Crystal; Symmetry; System; Theory; Remark; Result; observed
PdRu; P4/mmm; -; LDA (VWN); -; calculated band-gap energy 0.0 eV; -
NaYO2; R-3m; -; PBE; -; static dielectric constant ε0 15; -
Mn3RhN; Pm-3m; -; PBE; without LO-TO splitting; ω_max(Γ) 557 1/cm; -
beta-InSe; -; at 2 GPa; PBE+D3(BJ); -; mean atomic volume 28 Å^3/atom; -
NiMo₂; P3̄m1; -; LDA; -; "density of states within about 0.2 eV of the Fermi energy 1.049 states/eV per atom; average Fermi velocity 3.814 10⁵ m/s"; -
Al₂CuIr; P4/mmm; -; PBE; without LO-TO splitting; ω_max(Γ) 379 1/cm; -
MoTaN₂; Imm2; -; MACE-MPA-0 (machine-learned potential); -; lowest zone-centre optic mode frequency (negative when imaginary) 159.3 1/cm; -
AlPS₄; I222; +2.4% biaxial strain in the (001) plane; rev-vdW-DF2; -; mean atomic volume 25 Å^3/atom; unstrained AlPS4 (P222): volume 23.99 Å³/atom (diffraction)
AuMn; Pm-3m; -; MACE-MPA-0 (machine-learned potential); not the ground state; enthalpy of formation 0.0 eV/atom; -
chalcopyrite LiInTe2; I-42d; -; PBE; -; lowest zone-centre optic mode frequency (negative when imaginary) 42.88 1/cm; -
HgCd₂F₆; Immm; -2% biaxial strain in the (100) plane; LDA; -; "E(ε) − E(0) 4.603 meV per atom; average in-plane normal stress (+ tensile, − compressive) -2.872 GPa"; -
SnYSbS₄; -; 2D sheet; HSEsol; -; calculated band-gap energy 1.3 eV; -
HfGeSi₂O₈; P3m1; at 1.5 GPa; MACE-MPA-0 (machine-learned potential); -; mean atomic volume 21 Å^3/atom; -
Pd3Ni4; R3m; spins alternating (11-20) planes; PBEsol; -; mean atomic volume 12 Å^3/atom; -
A15 AuTi₃; -; +1.6% biaxial strain in the (001) plane; r2SCAN; -; mean atomic volume 17 Å^3/atom; unstrained AuTi3 (Pm-3n): volume 16.54 Å³/atom (diffraction)
L10 CoFe; P4/mmm; at 7.5 GPa; PBE+D2; doubtful; average Fermi velocity 3.575 10⁵ m/s; -